Simulation summary

formula; space group; case; method; volume per atom [Å^3/atom]; expt.
rhombohedral Ge4 N8 Si1 Sn1; R3m; ε_biax = +0.5% in the (0001) plane; GGA-PBEsol; 10; -
trigonal Al1 Lu1 O3; P3m1; -; GGA-PBEsol; 12; -
monoclinic Ge1 In2 O7 Si1; Cm; -; r2SCAN meta-GGA; 13; -
2H-silver indium oxide; P63/mmc; ε_biax = -2% in the (0001) plane; GGA-PBE; 15; unstrained AgInO2 (R-3m): volume = 14.63 Å³/atom (diffraction)